* In2Sb2S3Se3 in #160, (0001) plane strained biaxially by -1%: DSH computed energy band gap 1.29 eV
* Ti2NbCu in #225: HISS+SOC computed energy band gap 0.00 eV
* ilmenite-type ZnSnO3 in #148, +1.2% uniaxial deformation along [0001]: DFT-r2SCAN computed energy band gap 2.20 eV; vs measured: unstrained ZnSnO3 (R-3): optical gap = 3.7 eV (at an unstated temperature, by optical absorption)
* Cs3TaS2Se2 in #42, (001) plane strained biaxially by -2%: DD-r2SCANH computed energy band gap 4.57 eV
* Ru3CdAl4 in #47: HSEsol computed energy band gap 0.00 eV
* tetragonal GeO2, applied [001]–[110] shear of +4.5%: DFT-HSE06 (remark: doubtful: two programs disagree under PBEsol) computed energy band gap 3.80 eV; vs measured: unstrained GeO2 (rutile, P42/mnm): band gap = 4.68 eV
* Sr8PtAu in #12: r2SCAN+SOC computed energy band gap 0.00 eV
* Al5PBi2Sb2 in R3m, +0.8% biaxial strain in the (0001) plane: SCAN (remark: doubtful: the gap is so narrow that the bands may be crossed or inverted) computed energy band gap 0.07 eV